r2SCAN meta-GGA run on monoclinic Ba₂Cd₄GeO₁₄Si₃ [Pm] finished: mean electron mass = 0.43 m_e
M05-2X run on rhombohedral C₂NiO₆Pb [R3̄m], at 7.5 GPa finished: largest spin moment on one atom = 1.806 μB
r2SCAN meta-GGA run on HfZrCr6N8 [Fmmm], on the lattice of HfZrTi6N8 finished: density of states within about 0.4 eV of the Fermi level = 0.207 states/eV per atom, spin polarisation near the Fermi level = 13.73 %, largest spin moment on one atom = 2.934 μB
HSE06 hybrid DFT run on rhombohedral Ga₇P₅Sb₂ [R3m] finished: calculated smallest direct gap = 0.459 eV
GW (G0W0@r2SCAN) run on tetragonal CuFSeSr [P4/nmm], on the lattice of SrCuSF finished: calculated smallest direct gap = 2.881 eV; vs observed: CuFSeSr (P4/nmm): band gap = 2.8 eV (film, UV-vis-NIR optical transmission)
r2SCAN meta-GGA run on orthorhombic Ag₅Pd [Cmmm] finished: volume = 16.9 Å³/atom
r2SCAN meta-GGA run on hexagonal As₄Zr₅ [P6₃/mcm], on the lattice of Zr5Sb4 finished: density of states within about 0.4 eV of the Fermi level = 0.597 states/eV per atom
MACE-MPA-0 (machine-learned potential) run on tetragonal AgAuGa₆Ti₈ [I4/mmm] finished: energy of formation = -0.41 eV/atom